Computed values

Crystal, Symmetry, System, Method, Remark, Result, experiment
Na2CdI4, I-42m, -, DFT (PBEsol), -, reciprocal of the direction-averaged inverse hole effective mass 1.227 m_0; Voigt–Reuss–Hill shear modulus 0.76 GPa; Young's modulus (Voigt–Reuss–Hill average) 2.11 GPa; elastic constant C11 5.65 GPa; elastic constant C12 3.10 GPa, -
SrZrRhAl, F-43m, -, hybrid DFT (HSE06), -, calculated VBM–CBM gap 0.98 eV, -
α-divanadium pentoxide, Pmmn, +4.5% [010] uniaxial strain, MACE-MPA-0 (machine-learned potential), doubtful: it relaxed to a cell whose proportions differ from the given one's by over 8%, mean atomic volume 14.2 Å^3/atom, "unstrained V2O5 (Pmmn): volume 12.80 Å³/atom (292 K, diffraction)"
FeIr3Rh, Cm, -, DFT (r2SCAN), not the ground state, average DOS within approximately ±0.4 eV of the Fermi level 0.838 states/eV per atom; spin polarization ratio near the Fermi energy 0.67 %; maximum zone-centre vibrational frequency of the computational cell 217.6 1/cm; maximum local spin moment 3.277 μB; energy relative to the composition-weighted average of FeIr4 and FeRh4 in their I4/m forms -9.702 meV atom⁻¹, -
barium calcium tungsten oxide (Ba2CaWO6), I4/m, -, DFT (PBEsol), -, compression modulus 123 GPa, -
Au2ZnGa2, P-3m1, cell parameters taken from Pt2ZnGa2, DFT (PBEsol), -, minimum optical phonon frequency ω_min at the Γ point (imaginary modes negative) 51.07 1/cm, -
Sr4AlGa3O10, Fmm2, -, r2SCAN+rVV10, doubtful, reciprocal of the direction-averaged inverse hole effective mass 1.454 m_0, -
NaSr2AsO, P4/mmm, -, r2SCAN+rVV10, -, conduction-band effective mass 0.23 m_0, -
CaMg2AsBi, P3m1, -, WC, -, calculated Eg^dir 0.530 eV, -
Sr2NbO4, I4/mmm, under 5 GPa pressure, hybrid DFT (HSE06), -, minimum optical phonon frequency ω_min at the Γ point (imaginary modes negative) 102.5 1/cm, -
ScNiCuAl, F-43m, -, RPA@r2SCAN, -, E_form -0.50 eV per atom, -
LaZnCd, P63/mmc, -, LDA+SOC, doubtful: it includes the strain energy of another functional's geometry, E_form -0.30 eV per atom, -